Simulation summary

crystal	symmetry	system	experiment	method	remark	result
ordered ZrTe₀.₅Se₀.₅	Imma	-	-	DFT-PBEsol	doubtful: it relaxed to a cell whose proportions differ from the given one's by over 8%	formation enthalpy -1.10 eV atom⁻¹
Hf₂VS₂Se₄	P3m1	-	-	PBEsol+SOC	-	computed E_g 0.00 eV
TlSnCl₃	R3̄	-	-	rVV10	-	softest optical mode frequency at q = 0 (negative if unstable) 34.87 cm^-1
ordered Ta₀.₂₅Nb₀.₇₅Mo	Pmmm	-	-	DFT-PBEsol	-	ρ(300 K) 4.4 uOhm cm
fergusonite LaNbO₄	C2/c	uniaxial strain ε = +0.8% along [001]	unstrained LaNbO4 (C2/c): static permittivity = 19.3 (ceramic, at microwave frequency)	DFT-PBEsol	-	total (electronic + ionic) dielectric constant 24.4
Ta2VCo2Cu	C2/m	-	-	DFT-HSE06	-	formation enthalpy 0.15 eV atom⁻¹
MgSiO3	R3c	-	MgSiO3 (Pbca): volume = 10.42 Å³/atom (diffraction)	DFT (LDA)	-	average volume per atom 8.2 Å³ per atom
Si2ZrTiO8	Cmm2	-	-	DD-RSH-CAM	-	computed direct band gap 5.126 eV
ZrAuAl	F4̄3m	-	-	DFT-PBEsol	-	electron band mass 0.30 m0
Pb2AlTaO6	Fm-3m	at 6 GPa	-	SevenNet-0 (machine-learned potential)	without LO-TO splitting	maximum zone-center phonon frequency (no LO-TO splitting) 855 cm^-1
Ti3Mo2	R-3m	-	-	DFT-HSE06	-	average volume per atom 16.2 Å³ per atom
Pt₂NiGe	Fmmm	-	-	PET-OMat-S (machine-learned potential)	-	average volume per atom 14.2 Å³ per atom
GaAl₂N₃	Imm2	-	-	DFT-PBEsol	without LO-TO splitting	maximum zone-center phonon frequency (no LO-TO splitting) 712 cm^-1
BaCa₂S₃	Immm	-	-	PET-OMat-S (machine-learned potential)	-	formation enthalpy -2.07 eV atom⁻¹
CuBiS₂	I4̄2d	-	CuBiS2 (Pnma): band gap = 1.65 eV	LAK	-	computed E_g 0.71 eV
ZrTa₃Al₂C₂	P3m1	-	-	DFT-PBEsol	-	bulk modulus B_0 186 GPa